Simulation summary

## W2B3 in No. 44
TM results
DOS near E_F (about ±0.4 eV): 0.269 states/eV per atom

## Mg5Rh2Pt in Pbam, neutral Mg vacancy (13-fold site), 32-atom cell
HSE06 hybrid DFT results
DOS near E_F (about ±0.4 eV): 0.276 states/eV per atom

## Ba5Pd2Bi in No. 69
BLYP results
DOS near E_F (about ±0.4 eV): 0.766 states/eV per atom

## Zr2GaN in No. 194, Hf replacing Zr (HfZr), 1 in 16
HSE06 hybrid DFT results
DOS near E_F (about ±0.4 eV): 0.293 states/eV per atom

## CaV2B6 in Immm
r2SCAN meta-GGA results
DOS near E_F (about ±0.4 eV): 0.292 states/eV per atom
Hill-averaged shear modulus G_H: 174.4 GPa
isotropic Young's modulus in the Voigt–Reuss–Hill (VRH) scheme: 408.7 GPa
ν (Hill average): 0.172
longitudinal sound speed in the polycrystalline material: 10.55 km/s
speed of sound (shear waves, polycrystal): 6.640 km/s

## B2 nickel monoaluminide in No. 221, Sc replacing Ni (ScNi), 1 in 16
HISS results
DOS near E_F (about ±0.4 eV): 0.306 states/eV per atom

## BaCu2InSe4 in No. 121
DFT (PBEsol) results
DOS near E_F (about ±0.4 eV): 0.306 states/eV per atom

## Co3Rh2PtNi2 in No. 8
r2SCAN meta-GGA results
DOS near E_F (about ±0.4 eV): 0.938 states/eV per atom
spin polarization ratio near the Fermi energy: -59.01 %
maximum spin magnetic moment on a single atom: 2.133 μ_B
E_mix (ref. Co5PtNi2 and Rh5PtNi2, both Cm): -9.523 meV atom⁻¹

## Sr2Pt6BP in R-3m, neutral Sr vacancy, 30-atom cell
HSE06 hybrid DFT results
DOS near E_F (about ±0.4 eV): 0.247 states/eV per atom

## Ta3Nb2Au in No. 123, neutral He interstitial defect (He_i), 24-atom cell
r2SCAN+SOC results
DOS near E_F (about ±0.4 eV): 0.818 states/eV per atom

## tetragonal spinel ZnV2O4
DFT (PBEsol) results
remark: not the ground state
DOS near E_F (about ±0.4 eV): 0.655 states/eV per atom
spin polarization ratio near the Fermi energy: 70.75 %
maximum spin magnetic moment on a single atom: 1.499 μ_B
experiment: ordered moment 0.65 μB (for V, 1.8 K, neutron powder diffraction)

## Ru2B3 in No. 194, Pb replacing Ru (PbRu), 1 in 16
r2SCAN meta-GGA results
DOS near E_F (about ±0.4 eV): 0.263 states/eV per atom

## ordered NbWS2.5Se1.5 in No. 8
HSE06 hybrid DFT results
DOS near E_F (about ±0.4 eV): 0.283 states/eV per atom

## Pd2Au2AgCu2 in No. 12, neutral vacancy on the Au sublattice (VAu), 28-atom cell
HSE06 hybrid DFT results
DOS near E_F (about ±0.4 eV): 0.221 states/eV per atom

## LaCuNiGe2 in No. 67, Al replacing Ge (AlGe) (5-fold site), 1 in 12
HSE06 hybrid DFT results
DOS near E_F (about ±0.4 eV): 0.328 states/eV per atom

## W2MoVO8 in No. 35
r2SCAN meta-GGA results
DOS near E_F (about ±0.4 eV): 0.355 states/eV per atom

## L12 triiron aluminide in No. 221
rSCAN results
DOS near E_F (about ±0.4 eV): 0.450 states/eV per atom
spin polarization ratio near the Fermi energy: -46.81 %
maximum spin magnetic moment on a single atom: 2.518 μ_B
experiment: Fe3Al (Fm-3m): ordered moment 1.5 μB (for Fe)

## NiAs-type SnCu
r2SCAN+D3(BJ)-ATM results
DOS near E_F (about ±0.4 eV): 0.319 states/eV per atom

## L12 LaSn3 in Pm-3m, neutral Sn interstitial, 32-atom cell
DFT (PBEsol) results
DOS near E_F (about ±0.4 eV): 0.538 states/eV per atom

## MgPt2In in No. 123
r2SCAN meta-GGA results
DOS near E_F (about ±0.4 eV): 0.280 states/eV per atom

## 3R-niobium(IV) selenide in No. 160, S replacing Se (SSe) (site 1 of 2), 1 in 32
HSE06+D3(BJ) results
remark: doubtful: the cells may differ in a second way, such as a distortion that only some of them made, so their differences needn't come from the stated change
DOS near E_F (about ±0.4 eV): 0.428 states/eV per atom

## VIr7 in No. 225, neutral vacancy on the Ir sublattice (v_Ir) (next to 12 Ir), 32-atom cell
rMGGAC results
DOS near E_F (about ±0.4 eV): 0.751 states/eV per atom

## SrAu4ZnIn in I-4m2
EV93 results
DOS near E_F (about ±0.4 eV): 0.330 states/eV per atom

## rocksalt indium monophosphide in No. 225, Ni replacing In (NiIn), 1 in 16
BLYP results
DOS near E_F (about ±0.4 eV): 0.471 states/eV per atom

## Mo3ReS4Se4 in Imm2
GFN1-xTB (tight binding) results
remark: doubtful: it relaxed to a cell whose proportions differ from the given one's by over 8%
DOS near E_F (about ±0.4 eV): 0.254 states/eV per atom

## Fe3Pb2Ge in P-6m2
v2-sregTM results
DOS near E_F (about ±0.4 eV): 0.620 states/eV per atom
spin polarization ratio near the Fermi energy: -6.90 %
maximum spin magnetic moment on a single atom: 2.223 μ_B

## CaYNi2As2 in P63/mmc
HSE06 hybrid DFT results
DOS near E_F (about ±0.4 eV): 0.281 states/eV per atom

## Mg3Al in Fmmm
HSE06 hybrid DFT results
DOS near E_F (about ±0.4 eV): 0.335 states/eV per atom

## Sr3LaMgIn3 in No. 160
vdW-DF-C09 results
DOS near E_F (about ±0.4 eV): 0.688 states/eV per atom

## SrRh6As4 in No. 187, Si replacing As (SiAs) (9-fold site), 1 in 12
r2SCAN+SOC results
DOS near E_F (about ±0.4 eV): 0.450 states/eV per atom

## Ti2NbSi2 in No. 127, Sc replacing Ti (ScTi), 1 in 12
r2SCAN meta-GGA results
DOS near E_F (about ±0.4 eV): 0.519 states/eV per atom

## Ti2IrGe2 in No. 128, neutral H interstitial defect (H_i), 40-atom cell
DFT (PBEsol) results
DOS near E_F (about ±0.4 eV): 0.644 states/eV per atom